Calculated properties

r2SCAN+D3(BJ) predicts that MgTe (C2/m) has a volume of 32.8 Å³ per atom. Experiment gives MgTe (P63mc) a volume of 32.42 Å³/atom (diffraction). r2SCAN+rVV10 gives chalcostibite copper antimony disulphide (-0.5% uniaxial deformation along [001]) a volume of 20.5 Å³ per atom. Experimentally, unstrained CuSbS2 (Pnma) has a volume of 20.70 Å³/atom (diffraction). AM05 predicts that InGaSSe2 (No. 9) has a volume of 26.5 Å³ per atom. DFT (PBEsol) gives ordered In0.5Ga0.5As0.25Sb0.75 (No. 8) (under an applied pressure of 3 GPa) a volume of 28.4 Å³ per atom. rMS-RPBEl predicts that Mg4PdTl (No. 97) has a volume of 21.6 Å³ per atom. DFT (r2SCAN) gives Al2In2AsSb3 (C2) a volume of 30.3 Å³ per atom. PBEsol+U predicts that ordered In0.5Ga0.5VO4 (No. 12) has a volume of 12.5 Å³ per atom. optB88-vdW gives La2PdIrIn4 (No. 38) a volume of 24.0 Å³ per atom.